First-principles data

When unstrained CuAlS2 (I-42d) is measured, the volume is 18.38 Å³/atom (diffraction). Calculations on chalcopyrite CuAlS2 [I-42d] (+2% biaxial strain in the (110) plane) with PBEsol yield an average volume per atom of 18 A^3/atom.
Calculations on hexagonal CaCo₃CuB [P6/mmm] (-1.5% biaxial strain in the (0001) plane) with PET-OMat-S (machine-learned potential) yield an average volume per atom of 12 A^3/atom.
Calculations on monoclinic CuWS₄ [P2/c] (at 6 GPa) with r2SCAN+SOC yield an average volume per atom of 17 A^3/atom.
Calculations on Ge5Te6 [R-3m] with rev-vdW-DF2 yield an average volume per atom of 27 A^3/atom.
Calculations on tetragonal Ti₃Pt₄Bi₄ [I4̄2m] (-2% biaxial strain in the (100) plane) with r2SCAN yield an average volume per atom of 23 A^3/atom.
Calculations on orthorhombic TiVCr₂N₄ [Pmmm] (at 2 GPa) with PET-OMat-S (machine-learned potential) yield an average volume per atom of 9 A^3/atom.
With PET-MAD-S 1.6+D3(BJ) (machine-learned potential), we obtain for orthorhombic GeH₂ClI [Pna2₁] an average volume per atom of 24 A^3/atom.
With HSE06, we obtain for rhombohedral Zn₃InAlS₆ [R3] an average volume per atom of 22 A^3/atom.
Calculations on tetragonal Nb₈Si [I4/mmm] with MACE-MPA-0 (machine-learned potential) yield an average volume per atom of 18 A^3/atom.
Calculations on TiTa4Fe5 [P4/mmm] (+1.2% biaxial strain in the (001) plane) with EAM (force field) yield an average volume per atom of 14 A^3/atom.
Calculations on hexagonal KTaSe₂ [P6₃/mmc] with MACE-MPA-0 (machine-learned potential) yield an average volume per atom of 23 A^3/atom.
Calculations on triclinic C₆Br₄F₈N₂O₆ [P1̄] with rVV10 yield an average volume per atom of 16 A^3/atom.
Calculations on trigonal dizirconium carbide [P3̄m1] with r2SCAN yield an average volume per atom of 17 A^3/atom.
With r2SCAN, we obtain for cubic Sc₄GeTe₃ [Pm3̄m] an average volume per atom of 24 A^3/atom.
With r2SCAN, we obtain for Na2MgCl2Br2 [Cmmm] an average volume per atom of 26 A^3/atom.
Calculations on trigonal W₃VS₃Se₅ [P3m1] with rev-vdW-DF2 yield an average volume per atom of 19 A^3/atom.
With PET-OMat-S+D3(BJ) (machine-learned potential), we obtain for orthorhombic Ge₂H₆O₂S [Cmcm] (-1.5% uniaxial strain along [010]) an average volume per atom of 14 A^3/atom.
Calculations on hexagonal ZrAgZn [P6̄2m] with r2SCAN yield an average volume per atom of 18 A^3/atom.
With PBEsol, we obtain for tetragonal IrCo₃Al₄ [P4/mmm] an average volume per atom of 12 A^3/atom.
With r2SCAN, we obtain for tetragonal La₂CuAu₃Sn₄ [P4̄m2] (-0.8% biaxial strain in the (110) plane) an average volume per atom of 24 A^3/atom.
Calculations on Sr2Cu3O5 [Immm] (-2.25% biaxial strain in the (001) plane) with PET-MAD-S 1.6 (machine-learned potential) yield an average volume per atom of 12 A^3/atom.
Calculations on MnPt2Ni5 [Cmmm] with MACE-MPA-0 (machine-learned potential) yield an average volume per atom of 13 A^3/atom.
Experimentally, unstrained PbSnO3 (Fd-3m) has a volume of 15.39 Å³/atom (diffraction). With PET-MAD-S 1.6 (machine-learned potential), we obtain for tetragonal lead metastannate [I4/mcm] (+0.75% biaxial strain in the (001) plane) an average volume per atom of 14 A^3/atom.
Calculations on monoclinic Pt₄Au₂Ag₃ [C2/m] with HSE06 yield an average volume per atom of 16 A^3/atom.